First-principles data

ordered Sc0.8Al0.2N(100) surface [C2/m], 4.5 Å thin film
functional: DFT (PBEsol)
work function: 3.54 eV

C15 yttrium dialuminide, neutral Va_Al defect, 48-atom simulation cell, Y-rich chemical potentials
functional: DFT (r2SCAN)
formation energy: 1.40 eV

ordered SnS0.5Se1.5 [Cm], nanosheet, 2 ML
functional: TPSS
remark: doubtful
mean electron effective mass: 0.32 electron masses

Zn2InGa3Te8 [C2]
functional: DFT (PBEsol)
hole mass (harmonic mean over directions): 0.188 m_e
energy of mixing from ZnIn2Te4 and ZnGa2Te4 in the I-4 structure: 2.593 meV/atom

AuSrSi3 [I4mm], In_Au defect, substituted fraction x = 1/5
functional: PBEsol+D3(BJ)
remark: doubtful: it includes the strain energy of another functional's geometry
substitution energy: 1.65 eV

Ni2Pt2Co [Imm2]
functional: PET-OMat-S (machine-learned potential)
lowest optical phonon at the zone centre (negative if imaginary): 92.14 cm⁻¹

cobalt aluminide, slab model of the (110) surface, ~10 Å thick, outermost Al replaced by Ti
functional: DFT (PBE)
calculated band gap: 0.00 eV

VMoW2S8 [Pmm2], Sb_W defect (site 1 of 2), substituted fraction x = 1/4
functional: MACE-MPA-0 (machine-learned potential)
remark: doubtful: it includes the strain energy of another functional's geometry
substitution energy: 4.85 eV

AlTlPAs(11-20) surface [P3m1], 8.2 Å thin film
functional: optB86b-vdW
ionization potential: 5.28 eV

Al5InSb6 [C222], neutral Al_i defect, 24-atom supercell
functional: DFT (PBEsol)
largest shift of a host atom: 2.635 Å

ordered W0.5Mo0.5Si2(010) surface [Cmmm], 7.8 Å thin film
functional: DFT (PBE)
work function: 4.42 eV

ScInAl2N4 [Imma], (110) surface, 8.7 Å film
functional: DFT (PBEsol)
electron affinity: 2.94 eV

Al3Tl3P3Sb2As [P31m]
functional: DFT (PBEsol)
volume: 27.0 Å³ per atom

ordered Mg0.25Cd0.75O [Pm-3m]
functional: DFT (PBE)
remark: doubtful: it includes the strain energy of another functional's geometry
energy of mixing from MgO and CdO in the Fm-3m structure: 84.58 meV/atom

TlTaS3 [Pnma]
functional: PET-OMat-S (machine-learned potential)
volume: 24.6 Å³ per atom
measured: volume = 22.97 Å³/atom (diffraction)

Al6AsP2Sb3 [Cm]
functional: HSE06@PBE
calculated band gap: 1.00 eV

Mo5Nb [P2/m]
functional: DFT (r2SCAN)
density of states within about 0.2 eV of the Fermi level: 0.479 states/eV per atom

ordered BiBr0.5I2.5 [Cm], nanosheet, 1-layer slab
functional: r²SCAN+D4
calculated smallest direct gap: 3.028 eV

metallic lead, slab model of the (0001) surface, ~12 Å thick, outermost Pb replaced by Na
functional: PW91
work function: 3.12 eV

In2AuAgO4 [P-6m2]
functional: MACE-MPA-0 (machine-learned potential)
remark: without LO-TO splitting
highest zone-center phonon frequency: 558 cm⁻¹

fluorite-type CuAl2 [Fm-3m], neutral Va_Al defect, 48-atom supercell
functional: DFT (r2SCAN)
mean outward shift of the defect site's first shell of neighbours: 0.001 Å
largest shift of a host atom: 0.026 Å

FeCo(100) surface [Cmmm], 6.9 Å thin film
functional: LDA (VWN)
density of states within about 0.2 eV of the Fermi level: 1.147 states/eV per atom
spin polarisation near the Fermi level: -71.56 %
largest spin moment on one atom: 2.857 μB

Ge5Si9 [Cm], neutral Va_Ge defect (site 3 of 5), 42-atom supercell
functional: DFT (PBEsol)
calculated gap between filled and empty levels: 0.000 eV

germanium diiodide, neutral Va_I defect in a sheet, 36-atom supercell
functional: DFT (PBE)
ionization potential: 4.67 eV